First-principles data

Experimentally, NiF2 (P42/mnm) has an ordered moment of 2 μB (rutile, for Ni). rutile NiF2 in P42/mnm was studied in PBE+U, where its max. atomic spin moment m_s equals 1.810 μB.
Within PBE, K3Mo2Cl9 in P63/mmc is found to have a max. atomic spin moment m_s of 1.611 μB and a harmonic average of the effective mass of holes over crystal directions of 3.492 mₑ.
A sheet of CrBr3 was studied in HSE06, where its max. atomic spin moment m_s equals 2.983 μB.
Sr3HfMn2O9 in P4mm (-0.75% biaxial strain in the (001) plane) was studied in HSE06, where its max. atomic spin moment m_s equals 2.934 μB.
Ni3SeO6 in R3 was studied in r²SCAN (remark: not the ground state), where its max. atomic spin moment m_s equals 1.648 μB.
Experiment gives unstrained CuAlCr4S8 (F-43m) an ordered moment of 2.2 μB (for Cr, 2 K, powder neutron diffraction). Within PBE, CuAlCr4S8 in F-43m (+2% biaxial strain in the (111) plane) is found to have a max. atomic spin moment m_s of 3.021 μB.
When RbFeF3 (Pm-3m) is measured, the ordered moment is 4.6 μB (for Fe). Within LDA (VWN), RbFeF3 in Pm-3m (remark: not the ground state) is found to have a max. atomic spin moment m_s of 3.443 μB.
MnVO3 in R-3 was studied in PBE, where its max. atomic spin moment m_s equals 4.096 μB.
Within PBE+U, Na3LiNi4F12 in Pm is found to have a max. atomic spin moment m_s of 1.830 μB.
Nd2CoO4 in Fmmm was studied in HSE06 (remark: not the ground state), where its max. atomic spin moment m_s equals 2.880 μB.
Within AM05, NiHfO3 in R-3 is found to have a max. atomic spin moment m_s of 1.554 μB.
In the lab, unstrained BiFeO3 (perovskite, R3c) shows an ordered moment of 3.7 μB (for Fe, neutron diffraction). rhombohedral BiFeO3 in R3c (+2.4% biaxial strain in the (0001) plane) was studied in PBEsol, where its max. atomic spin moment m_s equals 3.641 μB and its mean biaxial stress (tension positive) equals 6.950 GPa.
Within PBE+U, Mn2SO4 in Pnma is found to have a max. atomic spin moment m_s of 4.620 μB.
Within PBE+U, Ba2VRuO6 in Fmmm is found to have a max. atomic spin moment m_s of 1.080 μB.
VSe in Cmcm was studied in mBJ, where its max. atomic spin moment m_s equals 2.279 μB.
ScIrCo in Pnma was studied in PBE, where its max. atomic spin moment m_s equals 1.410 μB.